Task: estimate the DFT (PBE) result for a freestanding sheet of Ge2SSe (remark: doubtful: the k-points may have missed a band edge, or a crossing of bands).
Answer: theoretical E_gap 1.47 eV

Q: What does DFT-LDA give for a freestanding sheet of orthorhombic LaTe3 (lanthanum tritelluride) (Cmcm) (1 layer)?
A: The theoretical E_gap is 0.00 eV.
In the lab, bulk LaTe3 (Cmcm) shows a band gap of 0 eV (a metal, no gap).

Task: estimate the GLLB-SC result for tetragonal hafnium zirconium titanium oxide HfZr2TiO8 (I-4).
Answer: theoretical E_gap 5.77 eV

Task: estimate the HSE06@PBE result for the (010) facet of orthorhombic Ga3P2As (Imm2) (17.5 Å film).
Answer: theoretical E_gap 1.49 eV

Q: What does HSE06@PBE give for the (100) surface of AlTaO4 (C2/m) (11.6 Å film)?
A: The theoretical E_gap is 5.90 eV.

Q: What does HSE03 give for a freestanding sheet of orthorhombic BN (boron nitride) (Fmm2) (2 layers)?
A: The theoretical E_gap is 5.20 eV.
Experimentally, BN (hexagonal, trilayer, P63/mmc) has a band gap of 6.2 eV (few layers, doped, 3 layers, 4.7 K, scanning tunnelling spectroscopy).

Task: estimate the PBE+D3 result for orthorhombic Cd5ZnP2BiAs (Amm2).
Answer: theoretical E_gap 0.00 eV

Q: What does PW91 give for the (110) surface of chalcopyrite MgSiN2 (I-42d) (4.9 Å film)?
A: The theoretical E_gap is 1.99 eV.
As measured, bulk MgSiN2 (Pna21) has a band gap of 5.6 eV (X-ray emission and absorption).

Task: estimate the HSE06 hybrid DFT result for CrSBr (Pmmn).
Answer: theoretical E_gap 1.76 eV
Experimentally, it has an optical gap of 1.37 eV (20 K, exciton resonance from polarised reflectance).

Task: estimate the DFT (PBE) result for the (100) facet of orthorhombic ScTaO4 (scandium tantalate) (Cmmm) (10.0 Å film).
Answer: theoretical E_gap 0.22 eV

Q: What does HSE06@PBE give for the (110) facet of cubic cadmium selenide (F-43m) (13.2 Å film)?
A: The theoretical E_gap is 1.81 eV.
As measured, bulk CdSe (sphalerite, F-43m) has a band gap of 1.7 eV (300 K, direct).

Task: estimate the DFT (PBEsol) result for a freestanding sheet of GeIBr.
Answer: theoretical E_gap 1.88 eV